* Pb7Bi4Se13 (C2/m): DFT-r2SCAN lattice constant a 14.183 Å, lattice constant b 4.256 Å, lattice constant c 23.895 Å, cell angle β 96.77 degrees; vs experimental value: a = 13.991, b = 4.262, c = 23.432 Å (300 K, on the paper's own axes)
* cubic MoAg2O4: LAK (remark: without LO-TO splitting) top optical phonon 865 cm-1; vs experimental value: highest zone-centre phonon 872 cm⁻¹ (powder, 295 K, micro-Raman)
* SnTi2C MAX phase: B3LYP isotropic shear modulus 89.7 GPa, isotropic Young's modulus 219 GPa, isotropic Poisson's ratio 0.221, elastic constant C11 264 GPa, elastic constant C12 86.0 GPa, elastic constant C13 55.8 GPa; vs experimental value: shear modulus 83.9 GPa, Young's modulus 207.4 GPa, Poisson's ratio 0.24
* bcc W: revPBE+D3 volume 16 Å³/atom; vs experimental value: volume 15.85 Å³/atom (diffraction)
* ZnSb2O6 (#136): B3LYP volume 12 Å³/atom; vs experimental value: volume 11.19 Å³/atom (diffraction)
* BeSO4 (#82): revPBE+D3 lattice constant a 4.440 Å, lattice constant c 6.986 Å; vs experimental value: a = 4.493, c = 6.894 Å (tetragonal)
* B2 ZnTm: DFT-HSE06 lattice constant a 3.526 Å; vs experimental value: a = 3.516 Å (CsCl type, 298 K)
* CrVO4-type VInO4: HSE06+D3 isotropic shear modulus 47.2 GPa, isotropic Young's modulus 121 GPa, isotropic Poisson's ratio 0.280, elastic constant C11 227 GPa, elastic constant C12 72.4 GPa, elastic constant C13 82.3 GPa
* chalcopyrite MgSiP2: vdW-DF3-opt2 calculated least direct gap 1.31 eV; vs experimental value: band gap 2.34 eV (chalcopyrite, UV-vis-NIR transmittance)
* Ga2EuSe4 (#70): DFT-PBE net moment 0.0 μB/atom
* B2 RhAl (Pm-3m): DFT-r2SCAN volume 13 Å³/atom
* AlTi4N3 (P63/mmc): DFT-HSE06 elastic constant C33 409 GPa, elastic constant C44 177 GPa, elastic constant C66 169 GPa
* AgYbGe (#189): HSEsol spin moment of Yb 0.00 μB; vs experimental value: ordered moment 1.62 μB (for Yb, neutron diffraction)
* perovskite MnEuO3: r²SCAN+U, Reuss's bound at 300 K bulk modulus 167 GPa; vs experimental value: bulk modulus 185 GPa (orthorhombic, synchrotron XRD)
* antifluorite Na2Se: SCAN lattice constant a 6.739 Å; vs experimental value: a = 6.823 Å (antifluorite)
* WK2O4 (#12): vdW-DF2 energy of formation -2.6 eV/atom; vs experimental value: formation enthalpy -1510.3 kJ/mol